We ran PBEsol on the (110) surface of Ta8Ag (space group I4/mmm) (13.6 Å film) and found that its specific surface energy is 2.9 J/m2.
When ZrTi4Ir(100) surface (space group #12) (12.1 Å slab) is calculated with PBEsol, the density of states within about 0.2 eV of the Fermi energy is 1.524 states/eV per atom.
We ran PBEsol on ZrNiAl(10-10) surface (space group #189) (11.8 Å slab) and found that its density of states within about 0.2 eV of the Fermi energy is 0.696 states/eV per atom.
We ran HSE06 on neutral I on the Cu site (ICu) in CuI3 (space group #2) (periodic cell with 32 atoms) and found that its density of states within about 0.4 eV of the Fermi energy is 0.345 states/eV per atom.
We ran SG4 on a neutral Cu vacancy defect (VCu) (next to 3 Al, 10 Cu and 1 Ru) in RuNiCu9Al (space group #156) (36 atoms per supercell, pure elements as reference) (remark: doubtful: it includes the strain energy of another functional's geometry) and found that its formation energy E_f is 0.9 eV.
When CsKCd2Sb2(11-20) surface (space group #164) (9.6 Å slab) is calculated with r2SCAN+SOC, the specific surface energy is 0.4 J/m2.
We ran DD-r2SCANH on Ga-site Sn (Sn_Ga) in GaVO4 (gallium vanadate) (space group #63) (1/6 substitution) and found that its calculated max. energy gap near EF is 3.939 eV, its calculated HOMO-LUMO energy gap ΔEHL is 0.758 eV, its net μ_spin per cell is 1 μB and its maximum site-projected spin moment is 0.338 μB.
When Cs2AgAs (space group Cmcm) is calculated with optB88-vdW, the hole eff. mass (directional harmonic avg.) is 1.124 m0.
When Hf3TiS5Se3 (space group #8) is calculated with rVV10, the hole eff. mass (directional harmonic avg.) is 0.352 m0.
We ran HSE06 on Ni substituting for Pd in Ca3PdAg2 (space group P4/mmm) (1 in 4) and found that its density of states within about 0.4 eV of the Fermi energy is 0.477 states/eV per atom.
When a neutral Si vacancy in Ru2GeSi (space group Fm-3m) (32-atom cell) is calculated with r²SCAN, the density of states within about 0.4 eV of the Fermi energy is 0.286 states/eV per atom.
We ran r²SCAN on the (100) surface of TiNiGeSi (space group Pmn21) (7.7 Å film) and found that its mean NN distance is 2.406 angstrom, its z_max − z_min of the slab's atomic positions is 6.154 angstrom and its min. internuclear distance is 2.277 angstrom.
When a neutral Al vacancy defect (VAl) (next to 9 Al and 2 Co) in FeCoAl12 (space group #38) (periodic cell with 28 atoms) is calculated with LAK, the density of states within about 0.4 eV of the Fermi energy is 0.298 states/eV per atom.
We ran r2SCAN+rVV10 on N-site P (PN) (site 6 of 6) in Sc3GaAl2N6 (space group #156) (1/18 substitution) (remark: doubtful: it includes the strain energy of another functional's geometry) and found that its substitution energy E_sub is 1.7 eV.
When MgPdO3 (space group #148) is calculated with MACE-MPA-0 (machine-learned potential), the atomic volume is 11 Å^3/atom.
We ran PBEsol on TiNb3C2N2 (space group I4/mmm) and found that its atomic volume is 10 Å^3/atom.
We ran r2SCAN+rVV10 on neutral C on the N site (CN) (next to 6 Ti) in Ti2Cr2CN3 (space group #166) (periodic cell with 32 atoms) and found that its density of states within about 0.4 eV of the Fermi energy is 0.470 states/eV per atom, its spin polarization near the Fermi level is 40.25 %, its net μ_spin per cell is 18.98 μB and its maximum site-projected spin moment is 2.329 μB.
We ran LDA on Mo-site vanadium in Ta3Mo2 (space group #139) (1/10 substitution) and found that its density of states within about 0.4 eV of the Fermi energy is 0.956 states/eV per atom.
We ran HSE06 on the (100) surface of In2STe2 (space group Imm2) (6.5 Å film) and found that its calculated electronic band gap is 2.3 eV.
We ran HISS on the (100) surface of RbCuCl3 (rubidium copper trichloride) (space group #139) (6.8 Å slab) and found that its ionization potential (IP) is 7.2 eV.
We ran LAK on trirutile-type MgBi2O6(001) surface (19.6 Å slab) and found that its calculated minimum direct energy gap is 0.590 eV. In experiments on bulk MgBi2O6 (P42/mnm), the band gap is 1.8 eV (powder, optical band gap).
When Ta-site Ti (TiTa) (site 3 of 3) in HfTa3C3 (space group #160) (1/12 substitution) is calculated with SevenNet-0 (machine-learned potential), the substitution energy E_sub is -0.2 eV.
When Ta substituting for In in Bi2Te3-type In2Te3 (space group R-3m) (7.14% Ta) is calculated with SCAN, the density of states within about 0.4 eV of the Fermi energy is 0.247 states/eV per atom.
We ran r²SCAN on a neutral Sn vacancy defect (VSn) in Zr5AlSn3 (space group #193) (36 atoms per supercell, pure elements as reference) and found that its formation energy E_f is 4.0 eV.